DFT results

When Ba4Ru3O10 (Cmce) is measured, the ordered moment is 1 μB (for Ru, neutron powder diffraction). Within BLYP, Ba4Ru3O10 in Cmce is found to have a spin magnetic moment of Ru of 0.86 μB.